Computed values

Formula, Symmetry, System, Theory, Remark, Cell volume per atom [Å³ per atom], experimental value
cubic BaF2, Fm-3m, +1.6% biaxial strain in the (110) plane, optB88-vdW, -, 20.1, unstrained BaF2 (Fm-3m): volume = 19.86 Å³/atom (diffraction)
Ni3Si, Pm-3m, -, vdW-DF-C09, -, 10.4, -
Ga2Al2S2TeSe3, P1, -, PBEsol+D3, -, 23.9, -
LaCo2B2, I4/mmm, at 12 GPa, SG4, -, 11.9, -
tetragonal BaAu2GaGe (barium gold gallium germanide), I-4m2, -, r²SCAN+SOC, -, 23.0, -
monoclinic Ga2InTeSSe, Cm, -, MACE-MPA-0+D3(BJ) (machine-learned potential), -, 27.0, -
monoclinic Zn-Pd-Ag compound Zn3PdAg, C2/c, -, r²SCAN+D3(BJ)+SOC, -, 14.4, -
cubic AgCdIrH6 (silver cadmium iridium hydride), F-43m, -, DFT (PBEsol), -, 8.9, -
trigonal Sc3Te2Se, P-3m1, -3% axial strain in the [0001] direction, DFT (r2SCAN), -, 23.5, -
tetragonal W-In-Al compound WInAl2, I4/mmm, -, DFT (PBEsol), -, 16.5, -
tetragonal HfNi2Si2 (hafnium nickel silicide), I4/mmm, at 5 gigapascals, DFT (r2SCAN), -, 13.0, -
monoclinic BiCd3Br2Cl, Pm, -, PET-OMAD-S (machine-learned potential), -, 37.4, -
rhombohedral Sb2Te3, R-3m, -0.8% uniaxial strain along [1-100], SCAN+rVV10, -, 32.2, unstrained Sb2Te3 (R-3m): volume = 31.24 Å³/atom (diffraction)
orthorhombic Tl2SCl6, Immm, -, DFT (PBEsol), -, 24.8, -
trigonal MgCd3Zn2O6 (magnesium cadmium zinc oxide), P3m1, -, r²SCAN+rVV10, -, 13.8, -
RuSn2, I4/mcm, -1.6% biaxial strain in the (100) plane, hybrid DFT (HSE06), -, 18.9, unstrained RuSn2 (I4/mcm): volume = 19.37 Å³/atom (diffraction)
tetragonal Ga2Al3As5 (gallium aluminum arsenide), I-4m2, -, hybrid DFT (HSE06), -, 22.9, -
orthorhombic Ge2Si, Imm2, -, optB88-vdW, -, 22.9, -
triclinic Mg6SO3Se2, P1, +1% equibiaxial strain in (100), DFT (PBEsol), -, 17.4, -
Hg2Zn2Se3Te, Pm, -, DFT (r2SCAN), doubtful: two programs disagree under PBEsol, 27.4, -
tetragonal ScYN2 (scandium yttrium nitride), P4/nmm, -, DFT (LDA), -, 12.5, -
rhombohedral Pd, R-3m, -, SG4, -, 14.6, Pd (Fm-3m): volume = 14.75 Å³/atom (diffraction)
hexagonal SnCsCO3F, P-6m2, -, DFT (r2SCAN), -, 17.5, -
rhombohedral Zn2Be3Se2Te3, R3m, -, hybrid DFT (HSE06), -, 22.7, -